Computed values

Tc₄TiZr₄ (I4/mmm, #139)
functional: r2SCAN
remark: the magnetic order is undecided
maximum on-site magnetic moment: 0.22 Bohr magnetons
μ0M: 0.00 T
absolute value of the spin polarization at EF: 0.0 %
energy change from FM to the most stable non-FM ordering: -1.7 meV per magnetic atom

NiTi₂B₂ (Cmmm, #65)
functional: r2SCAN
remark: the magnetic order is undecided
maximum on-site magnetic moment: 0.22 Bohr magnetons
μ0M: 0.00 T
absolute value of the spin polarization at EF: 0.0 %
energy change from FM to the most stable non-FM ordering: -2 meV per magnetic atom

Mn3SeS2 (I4/mmm)
functional: r²SCAN+rVV10
maximum on-site magnetic moment: 4.28 Bohr magnetons
μ0M: 0.00 T
energy change from FM to the most stable non-FM ordering: -112 meV per magnetic atom

CuLiKF₅ (Amm2, #38)
functional: r2SCAN
maximum on-site magnetic moment: 1.04 Bohr magnetons
μ0M: 0.00 T
energy change from FM to the most stable non-FM ordering: -178 meV per magnetic atom

PtMnI₆ (R3̄, #148)
functional: r²SCAN+U
maximum on-site magnetic moment: 4.59 Bohr magnetons
μ0M: 0.00 T
energy change from FM to the most stable non-FM ordering: -9 meV per magnetic atom

marcasite-type NaO₂
functional: r²SCAN+rVV10
maximum on-site magnetic moment: 0.31 Bohr magnetons
μ0M: 0.00 T
energy change from FM to the most stable non-FM ordering: -10 meV per magnetic atom

RhO2 (Pa-3)
functional: r2SCAN
maximum on-site magnetic moment: 0.34 Bohr magnetons
μ0M: 0.33 T
absolute value of the spin polarization at EF: 30 %
energy change from FM to the most stable non-FM ordering: 30 meV per magnetic atom

2H-NbSe₂
functional: r²SCAN+rVV10
remark: the magnetic order is undecided
maximum on-site magnetic moment: 0.52 Bohr magnetons
μ0M: 0.15 T
absolute value of the spin polarization at EF: 62 %
energy change from FM to the most stable non-FM ordering: 2 meV per magnetic atom

orthorhombic Cr₂B
functional: r2SCAN
maximum on-site magnetic moment: 1.05 Bohr magnetons
μ0M: 0.00 T
absolute value of the spin polarization at EF: 0.0 %
energy change from FM to the most stable non-FM ordering: -20 meV per magnetic atom

Co₃YB₂ (P6/mmm, #191)
functional: r2SCAN
maximum on-site magnetic moment: 0.62 Bohr magnetons
μ0M: 0.00 T
absolute value of the spin polarization at EF: 0.0 %
energy change from FM to the most stable non-FM ordering: -16 meV per magnetic atom

NiTiH (P4/mmm, #123)
functional: r2SCAN
maximum on-site magnetic moment: 0.55 Bohr magnetons
μ0M: 0.52 T
absolute value of the spin polarization at EF: 8 %
energy change from FM to the most stable non-FM ordering: 16 meV per magnetic atom

Lu2Cr4GaAl (R-3m)
functional: r²SCAN+rVV10
maximum on-site magnetic moment: 3.69 Bohr magnetons
μ0M: 0.00 T
energy change from FM to the most stable non-FM ordering: -633 meV per magnetic atom

Pt₄Mn (I4/m, #87)
functional: r2SCAN
maximum on-site magnetic moment: 4.07 Bohr magnetons
μ0M: 0.00 T
absolute value of the spin polarization at EF: 0.0 %
energy change from FM to the most stable non-FM ordering: -74 meV per magnetic atom

GaTc₂Zr (Fm3̄m, #225)
functional: r2SCAN
remark: the magnetic order is undecided
maximum on-site magnetic moment: 0.81 Bohr magnetons
absolute value of the spin polarization at EF: 10 %

Mn₂NaSbSe (I4mm, #107)
functional: r2SCAN
maximum on-site magnetic moment: 4.05 Bohr magnetons
μ0M: 0.00 T
energy change from FM to the most stable non-FM ordering: -390 meV per magnetic atom

alpha-MnSe
functional: HSE06+D3
maximum on-site magnetic moment: 4.43 Bohr magnetons
μ0M: 0.00 T
energy change from FM to the most stable non-FM ordering: -76 meV per magnetic atom

CrSBr (Pmmn, #59)
functional: r²SCAN+rVV10
remark: the magnetic order is undecided
maximum on-site magnetic moment: 2.78 Bohr magnetons
μ0M: 0.52 T
energy change from FM to the most stable non-FM ordering: 0.0 meV per magnetic atom
experiment: ordered moment = 3.09 μB (orthorhombic FeOCl-type, for Cr, 1.8 K, neutron powder diffraction), saturation moment per atom = 0.9167 μB (orthorhombic layered van der Waals, single crystal, in a saturating field, magnetization)

MgHg2MnTe4 (I-42m)
functional: r²SCAN+rVV10
maximum on-site magnetic moment: 4.36 Bohr magnetons
μ0M: 0.00 T
energy change from FM to the most stable non-FM ordering: -12 meV per magnetic atom

alpha-MnF₄
functional: r²SCAN+U
remark: the magnetic order is undecided
maximum on-site magnetic moment: 2.36 Bohr magnetons
μ0M: 0.00 T
energy change from FM to the most stable non-FM ordering: 0.0 meV per magnetic atom

PdBa₂O₄ (I4/mmm, #139)
functional: r2SCAN
remark: the magnetic order is undecided
maximum on-site magnetic moment: 0.09 Bohr magnetons
μ0M: 0.02 T
absolute value of the spin polarization at EF: 5 %
energy change from FM to the most stable non-FM ordering: 0.0 meV per magnetic atom

SmCo2P2 (I4/mmm)
functional: r2SCAN
remark: 4f moments left out; the magnetic order is undecided
maximum on-site magnetic moment: 0.91 Bohr magnetons
μ0M: 0.29 T
absolute value of the spin polarization at EF: 0.0 %
energy change from FM to the most stable non-FM ordering: 0.0 meV per magnetic atom

PuB6 (Pm-3m)
functional: r2SCAN
maximum on-site magnetic moment: 5.10 Bohr magnetons
μ0M: 0.00 T
absolute value of the spin polarization at EF: 0.0 %
energy change from FM to the most stable non-FM ordering: -92 meV per magnetic atom

Rh₃LuB (Pm3̄m, #221)
functional: r²SCAN+rVV10
remark: the magnetic order is undecided
maximum on-site magnetic moment: 0.14 Bohr magnetons
μ0M: 0.07 T
absolute value of the spin polarization at EF: 6 %
energy change from FM to the most stable non-FM ordering: 2 meV per magnetic atom

MoMn (Pm-3m)
functional: r2SCAN
maximum on-site magnetic moment: 2.74 Bohr magnetons
μ0M: 0.58 T
absolute value of the spin polarization at EF: 49 %

AlSc₃H (Pm3̄m, #221)
functional: r2SCAN
maximum on-site magnetic moment: 0.35 Bohr magnetons
μ0M: 0.33 T
absolute value of the spin polarization at EF: 33 %
energy change from FM to the most stable non-FM ordering: 40 meV per magnetic atom

Zn₂PdNb (Fm3̄m, #225)
functional: r2SCAN
maximum on-site magnetic moment: 0.59 Bohr magnetons
μ0M: 0.00 T
absolute value of the spin polarization at EF: 0.0 %
energy change from FM to the most stable non-FM ordering: -6 meV per magnetic atom

MnCoNi₂O₆ (R3, #146)
functional: r²SCAN+U
maximum on-site magnetic moment: 2.54 Bohr magnetons
μ0M: 0.25 T
energy change from FM to the most stable non-FM ordering: -26 meV per magnetic atom

ZrGdH₄ (P4/mmm, #123)
functional: r2SCAN
maximum on-site magnetic moment: 6.89 Bohr magnetons
μ0M: 1.31 T
absolute value of the spin polarization at EF: 21 %
energy change from FM to the most stable non-FM ordering: 8 meV per magnetic atom

wolframite WNiO₄
functional: r²SCAN+U
maximum on-site magnetic moment: 1.70 Bohr magnetons
μ0M: 0.00 T
energy change from FM to the most stable non-FM ordering: -8 meV per magnetic atom
experiment: ordered moment = 2.25 μB (single crystal, for Ni, single-crystal neutron diffraction)

FeSc₆Te₂ (P6̄2m, #189)
functional: r2SCAN
maximum on-site magnetic moment: 2.39 Bohr magnetons
μ0M: 0.13 T
absolute value of the spin polarization at EF: 3 %
energy change from FM to the most stable non-FM ordering: 15.8 meV per magnetic atom

YbBi2 (I4/mmm)
functional: r²SCAN+rVV10
remark: the magnetic order is undecided
maximum on-site magnetic moment: 0.12 Bohr magnetons
μ0M: 0.00 T
absolute value of the spin polarization at EF: 0.0 %
energy change from FM to the most stable non-FM ordering: -1 meV per magnetic atom

Cu₂SrO₃ (Pmmm, #47)
functional: r2SCAN
maximum on-site magnetic moment: 0.54 Bohr magnetons
μ0M: 0.00 T
absolute value of the spin polarization at EF: 0.0 %
energy change from FM to the most stable non-FM ordering: -50 meV per magnetic atom